hybrid DFT (HSE06) gives intermetallic BaPtInSn<sub>2</sub> (Imm2, No. 44) a cell volume per atom of 27.0 Å^3/atom.
Experiment gives Mn (I-43m) at ambient pressure a volume of 12.20 Å³/atom (diffraction). rev-vdW-DF2 predicts that manganese (R-3m, No. 166) (at 10 GPa) has a cell volume per atom of 10.2 Å^3/atom.
DFT-PBEsol predicts that intermetallic Pt<sub>6</sub>AuBi (Fm-3m, No. 225) has a cell volume per atom of 16.3 Å^3/atom.
hybrid DFT (HSE06) gives Al2 In1 N6 Sc2 Y1 (Cm, No. 8) a cell volume per atom of 11.1 Å^3/atom.
PET-OMAD-S (machine-learned potential) predicts that Bi1 O1 S1 (I4/mmm, No. 139) has a cell volume per atom of 18.4 Å^3/atom.
WC gives Cs1 F6 Ge1 Li1 (P312, No. 149) a cell volume per atom of 17.1 Å^3/atom.
rVV10 predicts that OsHBr6 (C2/m) has a cell volume per atom of 26.4 Å^3/atom.
PET-MAD-S 1.6 (machine-learned potential) predicts that Au4 Fr4 S1 Se3 (Imm2, No. 44) (at 3 GPa) has a cell volume per atom of 32.3 Å^3/atom.
r2SCAN+D3(BJ) predicts that Bi1 I2 Lu1 O2 (P4mm, No. 99) has a cell volume per atom of 23.6 Å^3/atom.
rSCAN gives τ-MnAl (P4/mmm) a cell volume per atom of 13.4 Å^3/atom.
hybrid DFT (HSE06) predicts that Cd1 Cu2 S1 Sn1 Te3 (Cm, No. 8) has a cell volume per atom of 28.0 Å^3/atom.
hybrid DFT (HSE06) gives indium aluminum phosphide (In<sub>2</sub>Al<sub>3</sub>P<sub>5</sub>) (I-4m2, No. 119) (at 2 GPa) a cell volume per atom of 21.9 Å^3/atom.
hybrid DFT (HSE06) gives intermetallic Nb<sub>2</sub>VMo (Fm-3m, No. 225) a cell volume per atom of 16.0 Å^3/atom.
In the lab, unstrained LiIO3 (P63) shows a volume of 13.44 Å³/atom (diffraction). PET-OMAD-S+D3(BJ) (machine-learned potential) predicts that LiIO3 (P63) (+0.8% biaxial strain in the (0001) plane) has a cell volume per atom of 12.2 Å^3/atom.
SOGGA gives B2 Nb4 O1 Sn1 (P-6m2, No. 187) a cell volume per atom of 13.7 Å^3/atom.
As measured, VIr (P4/mmm) has a volume of 14.00 Å³/atom (diffraction). vdW-DF3-opt1 predicts that intermetallic VIr (Pmma, No. 51) has a cell volume per atom of 13.6 Å^3/atom.